Computed values

CsCl-type CoHf by r2SCAN => largest local moment 1.44 μ_B, magnetisation μ0M 0.35 T, absolute value of the spin polarization at EF 63 %
scheelite-type ZrSiO4 by r2SCAN => ρ 5.15 g/cm³, signed distance to the hull of all other phases (positive above) 69 meV per atom, cohesive energy 6.97 eV atom⁻¹; vs measured: density 5.19 g/cm³ (scheelite type)
AlYS3 in Pnma by r2SCAN+rVV10 => ρ 3.70 g/cm³, signed distance to the hull of all other phases (positive above) 31 meV per atom, cohesive energy 5.29 eV atom⁻¹
NbSe2Cl2 in C2/m by r2SCAN+rVV10 => ΔHf -1.17 eV atom⁻¹
CuGaSe2 doped with lithium (10^16 atoms/cm³) and silver (10^20.7 atoms/cm³), grown in 10^−2 bar of hydrogen at 710 °C (anion share 1, copper share 0.8) and subsequently heat-treated at 400 °C by HSE (33% exact exchange) defect energies with mass action => log10 of the compensating charge density in cm⁻³ 16.43, thermodynamic supersaturation -0.0860 eV
Eu2OF2 in P-3m1 by r2SCAN => calculated bandgap energy 0.17 eV
Ga5Rh4 in C2/m by r2SCAN => ρ 9.67 g/cm³, signed distance to the hull of all other phases (positive above) 16 meV per atom, cohesive energy 4.66 eV atom⁻¹, DOS at EF 0.41 per eV per atom
Zn3Hg2Cu6S9 in I-4m2 by r2SCAN => cell volume per atom 18.7 Å^3/atom
AcCo2As2 in I4/mmm by r2SCAN => ρ 8.86 g/cm³, cohesive energy 4.45 eV atom⁻¹, DOS at EF 0.682 per eV per atom
OsB in P63/mmc by PBE => cell volume per atom 10.5 Å^3/atom
Tl2Cu9Se6 in P422, element: Cu, temperature: 600, vacancies: 0 by PET-MAD corrected by r2SCAN, by classical dynamics (remark: the mean slope of a curved Arrhenius plot) => activation energy of copper self-diffusion in the defect-free crystal from molecular dynamics with a DFT-corrected interatomic potential 0.25 eV
AlVO4 in R-3 by HSE06 => calculated bandgap energy 4.53 eV
Sn4As3 in R-3m, (10-17) slab by r2SCAN+rVV10 => WF 4.23 eV
Ir(111) at 150 °C and 100 Pa by our DFT code (PBE) (remark: counted from water less hydrogen) => ΔE_O 0.98 eV
1T-ZrTe2 in P-3m1 by PBE => magnetization M 0.00 Bohr magnetons per atom
BP with 10^18.2 beryllium dopant atoms per cubic centimetre, synthesized at 1100 °C with the anion share set to 0.45 by HSE (25% exact exchange, 33% in cubic BN) defect energies in mass action (remark: in holes, at the solubility limit) => log10 of the maximum achievable doping in cm⁻³ 18.55
RbAuI4O12 in C2 by HSE06 => calculated bandgap energy 3.73 eV; vs measured: band gap 2.5 eV
antifluorite Ir2P by r2SCAN => ρ 16.16 g/cm³, signed distance to the hull of all other phases (positive above) -61 meV per atom, cohesive energy 6.35 eV atom⁻¹, DOS at EF 0.25 per eV per atom; vs measured: density 16.163 g/cm³ (x-ray)
Pt2Mo-type Ni2Mo, (101) slab, spin polarisation off by r2SCAN => specific surface energy 2.47 J/m2
(001) face of silicon with 4 added Cl and 2 added Si (structure no. 276022) by our DFT code (PBEsol) => energy relative to the starting structure -0.77 eV
Sc2CdO4 in Fd-3m by r2SCAN => shallow-donor binding energy in the hydrogenic effective-mass approximation 29.35 meV, effective Bohr radius of a hydrogenic donor 15.9 angstrom, total (electronic + ionic) dielectric constant ε0 for screening of a point charge 15.3
BiNaF4 in I41/amd by r2SCAN => cell volume per atom 14.3 Å^3/atom
chalcopyrite AlCuS2 in I-42d by HSE06 => calculated bandgap energy 3.16 eV; vs measured: band gap 3.5 eV (chalcopyrite, direct)
In2Pt in Fm-3m by PBE => cell volume per atom 22.6 Å^3/atom; vs measured: volume 21.37 Å³/atom (diffraction)
Rb6K2Nb2O9 in P-1 by LDA => ΔHf -2.21 eV atom⁻¹
ZrGaTe in I4/mmm, (001) slab by r2SCAN+rVV10 => specific surface energy 0.57 J/m2
PbAs2O6 in P-31m by HSE06+D3 => calculated Eg^dir 4.40 eV, ρ 6.74 g/cm³, signed distance to the hull of all other phases (positive above) -90 meV per atom; vs measured: density 6.42 g/cm³ (288 K, specific gravity 15/15 C, crystalline salt)
cristobalite-type PON in I212121, (100) slab by r2SCAN => specific surface energy 1.26 J/m2
Si:P (35 nm, 1×10²¹ cm⁻³) on Si:In (1×10¹⁸ cm⁻³) annealed 0.02 s at 1250 °C by VASP (LDA) => sheet resistance Rs 102 Ω/sq, activated dopant concentration at the surface 44.4 10¹⁹ cm⁻³
MoTaLi3N4 in R3m by r2SCAN => cell volume per atom 9.6 Å^3/atom
SnRhTb in P-62m by r2SCAN => ρ 10.03 g/cm³, signed distance to the hull of all other phases (positive above) -71 meV per atom, DOS at EF 0.64 per eV per atom
CaI2 in R-3m by r2SCAN+rVV10 => calculated bandgap energy 3.84 eV; vs measured: CaI2 (P-3m1): band gap 6.0 eV